Compound, Space group, System, Functional, Remark, Result, experimental value
TaRu3, Pmm2, -, MACE-MPA-0 (machine-learned potential), -, formation enthalpy -0.13 eV/atom, -
SrHOCl, P6_3mc, "(11-20) biaxial strain, ε = +1.5%", MS-PBEl, doubtful, direction-averaged hole mass mh (harmonic mean) 2.364 m₀, -
La3RuGa, Fmmm, strained +4.5% in shear between [001] and [100], vdW-DF, -, density of states N(E) averaged over approximately EF ± 0.2 eV 0.769 states/eV per atom, -
Ti6Sn2As, P-62m, -, PET-MAD-S 1.6 (machine-learned potential), -, bulk modulus K 114 GPa, -
BaSrNb2O6, Imm2, at the lattice parameters of BaSrTi2O6, HSE06, -, calculated electronic band gap 0.00 eV, -
Ga2SbPAs2, P3m1, -, mTASK, -, density of states N(E) averaged over approximately EF ± 0.4 eV 0.233 states/eV per atom, -
MgAlSc8Cd2Zn4, P2/m, -, MACE-MPA-0 (machine-learned potential), -, volume per atom 20.2 Å³/atom, -
ErAlSi2, P-3m1, -, LDA (VWN), -, density of states N(E) averaged over approximately EF ± 0.2 eV 4.257 states/eV per atom; spin polarization ratio near the Fermi energy -95.05 %; maximum site-projected spin moment 2.404 μB, -
Ti2MoAl, P4/mmm, -, HSE06, -, density of states N(E) averaged over approximately EF ± 0.2 eV 0.383 states/eV per atom; average band velocity magnitude at EF 5.661 10⁵ m/s, -
Li2SiSO6, R3, -, PBE0+SOC, -, volume per atom 8.3 Å³/atom, -
fergusonite YNbO4, C2/c, -, PET-OMat-S (machine-learned potential), -, polycrystalline shear modulus in the Voigt-Reuss-Hill approximation 54.08 GPa; Hill-averaged Young's modulus 142.8 GPa; Voigt-Reuss-Hill Poisson ratio ν_VRH 0.320; longitudinal sound speed in the polycrystalline material 6.180 km/s; transverse elastic wave velocity in the polycrystal 3.179 km/s; Debye temperature ΘD from the average sound velocity 454.1 K, -
Ga8Se5S3, P3m1, "(0001) biaxial strain, ε = -1%", HSE06@PBE, -, calculated electronic band gap 2.06 eV, -
HfWSi2C4, P3m1, P3m1 order with 30% unlike pairs, PBEsol, -, density of states N(E) averaged over approximately EF ± 0.4 eV 0.325 states/eV per atom; energy per atom referenced to the P3m1-ordered phase with 20% unlike pairs 33.69 meV/atom, -
Mg2Sn5S5Se2, R3m, "(10-10) biaxial strain, ε = -2.4%", HSE06, -, calculated electronic band gap 0.00 eV, -
AlB2, P6/mmm, +3% uniaxial strain along [11-20], optB86b-vdW, -, density of states N(E) averaged over approximately EF ± 0.2 eV 0.125 states/eV per atom; strain energy per atom 12.28 meV/atom; axial stress under uniaxial loading (tensile positive) 15.26 GPa, -
In4AlN3As2, Cm, -, HSE06, -, density of states N(E) averaged over approximately EF ± 0.2 eV 0.046 states/eV per atom, -
Mo7Ni, P2/m, -, HSE06, -, calculated electronic band gap 0.00 eV, -
Ba3As2N, P-62m, -, r²SCAN, -, calculated electronic band gap 0.34 eV, -
CsRb2Ag3As2, R-3m, -4.5% biaxial strain in the (0001) plane, r²SCAN, -, direction-averaged hole mass mh (harmonic mean) 0.477 m₀; strain energy per atom 16.62 meV/atom; half-trace of the in-plane stress tensor (compression negative) -2.068 GPa, -
Ca2SmIr, Cmcm, -, HSE06, -, calculated electronic band gap 0.00 eV, -
Mg4Sc5Ni, P4/mmm, under uniaxial strain of +1% in the [001] direction, MACE-MPA-0 (machine-learned potential), -, strain energy per atom 0.148 meV/atom; axial stress under uniaxial loading (tensile positive) 0.219 GPa, -
CaScPd2As2, P-3m1, -, PET-OMat-S (machine-learned potential), without LO-TO splitting, highest phonon wavenumber at q = 0 (without LO–TO splitting) 232 cm^-1, -
C8H4N2, P21/c, at 0.5 GPa, r²SCAN+D3(BJ), -, volume per atom 10.5 Å³/atom, "C8H4N2 (P21/c) at ambient pressure: volume 11.77 Å³/atom (293 K, diffraction)"
Mn2Mo, C2/m, -, r²SCAN, doubtful, formation enthalpy 0.17 eV/atom, -